DFT results

| formula | space group | system | measured | theory | remark | result |
|---|---|---|---|---|---|---|
| yttrium orthotantalate | I-4m2 | - | YTaO4 (C2/c): highest zone-centre phonon 825 cm⁻¹ (powder, Raman at room temperature) | MACE-MPA-0 (machine-learned potential) | without LO-TO splitting | highest zone-center phonon 671 cm-1 |
| InGaS2 | P-6m2 | at 1.5 GPa | - | PBEsol+D3 | - | calculated smallest direct gap 1.067 eV |
| cadmium germanium diarsenide | Aem2 | +0.8% biaxial strain in the (100) plane | unstrained CdGeAs2 (I-42d): band gap 0.53 eV | DFT-HSE06 | - | calculated band gap 0.00 eV |
| HfTiSiN | R3m | - | - | PET-MAD-S 1.6 (machine-learned potential) | - | elastic constant C44 93.94 GPa; Poisson's ratio (Hill average) 0.262; longitudinal speed of sound in a polycrystal 5.956 km/s; transverse speed of sound in a polycrystal 3.381 km/s; elastic Debye temperature 466.7 K |
| Zr3GeO8 | I-42m | - | - | DFT-PBEsol | - | bulk modulus 215 GPa |
| VNbTaN3 | P3m1 | at 6 GPa | - | DFT-PBEsol | - | calculated band gap 0.00 eV |
| ZnSb4 | P2_1/c | - | - | DFT-PBE | doubtful | density of states within about 0.2 eV of the Fermi level 0.126 states/eV per atom |
| ordered MoS1.5Te0.5 | P3m1 | - | - | DFT (LDA) | doubtful: it includes the strain energy of another functional's geometry | formation energy -0.85 eV/atom |
| Ni6FeMn | P4/mmm | - | - | DFT (LDA) | doubtful: it includes the strain energy of another functional's geometry | formation energy 0.01 eV/atom |
| ordered InTe0.25Se0.25S0.5 | Pm | - | - | MACE-MPA-0 (machine-learned potential) | doubtful: it relaxed to a cell whose proportions differ from the given one's by over 8% | formation energy -0.42 eV/atom |
| NbWS4 | P-6m2 | -0.5% biaxial strain in the (0001) plane | - | DFT (LDA) | - | calculated band gap 0.00 eV |
| ordered Sn0.5Ge0.5Bi2Se4 | C2/m | - | - | rev-vdW-DF2 | - | mean distance from the Se site to its first shell of neighbours 2.967 Å |
| WAsBr | - | sheet | - | DFT-r2SCAN | - | calculated band gap 0.95 eV |
| Zr3Si3N8 | R3 | - | - | DFT-PBEsol | - | static dielectric constant 20.7 |
| Sc2CuZnSi4 | P-4m2 | - | - | PET-OMAD-S (machine-learned potential) | - | volume 15.2 Å³/atom |
| NbCrS2O10 | P4 | +2% uniaxial strain along [100] | - | SevenNet-0 (machine-learned potential) | doubtful: the cells may differ in a second way, such as a distortion that only some of them made, so their differences needn't come from the stated change | energy relative to the unstrained cell 3.605 meV/atom; uniaxial stress, positive in tension 2.272 GPa |
| GaAlO3 | R-3 | -3% uniaxial strain along [11-20], other dimensions held | GaAlO3 (alloy, R-3c): band gap 6.45 eV (film, XPS energy-loss onset) | DFT-PBE | - | calculated band gap 4.04 eV |
| FePd6In | P4/mmm | - | - | revTPSS | - | magnetic moment 0.56 μB/atom |
| Ni3Sb2PCl | C2 | -2% uniaxial strain along [001] | - | DFT-PBEsol | - | longest distance from Ni to its first shell of neighbours 2.309 Å; mean transverse strain 0.727 % |
| sodium lanthanum oxide | R-3m | - | - | SevenNet-0+D3(BJ) (machine-learned potential) | - | lowest optical phonon at the zone centre (negative if imaginary) 109.3 cm⁻¹ |
| ZrBa2Te4 | I4/mmm | - | - | PET-OMat-S (machine-learned potential) | - | formation energy -1.30 eV/atom |
| Ga3InAs3Sb | Cm | - | - | DFT-PBEsol | - | formation energy -0.22 eV/atom |
| Cd2SSe | P3m1 | - | - | DFT-PBE | without LO-TO splitting | highest zone-center phonon 276 cm-1 |
| Ga2PAs | Cm | -1% biaxial strain in the (100) plane | - | DFT (LDA) | - | volume 20.9 Å³/atom |
| ordered PbHf0.5Ti0.5O3 | P4mm | - | - | SevenNet-l3i5+D3(BJ) (machine-learned potential) | - | shear modulus (Hill average) 53.23 GPa; Young's modulus (Hill average) 139.8 GPa; elastic constant C11 254.7 GPa; elastic constant C12 95.42 GPa; elastic constant C13 85.80 GPa; elastic constant C33 138.6 GPa |
| CdI2-type magnesium diiodide | P-3m1 | +1.6% biaxial strain in the (0001) plane | - | r2SCAN+D3(BJ) | - | energy relative to the unstrained cell 3.210 meV/atom; mean in-plane stress, positive in tension 0.911 GPa |
| ordered Ba0.5Sr0.5ZrO3 | Pmm2 | - | - | rigid-ion Morse (force field) | doubtful; without LO-TO splitting | highest zone-center phonon 871 cm-1 |
| NaLaTi2O6 | P4/mmm | - | - | DFT-r2SCAN | - | calculated band gap 2.41 eV |
| In2Ag2Au | Aea2 | - | - | DFT-r2SCAN | - | density of states within about 0.2 eV of the Fermi level 0.362 states/eV per atom |
| δ′-niobium(III) nitride | P6_3/mmc | - | - | DFT-r2SCAN | - | lowest optical phonon at the zone centre (negative if imaginary) 173.5 cm⁻¹ |
| TiMgGeO5 | Amm2 | +3% biaxial strain in the (100) plane | - | HSEsol | - | calculated smallest direct gap 4.146 eV |
| In2NiSn | P3m1 | - | - | DFT-PBE | - | volume 22.9 Å³/atom |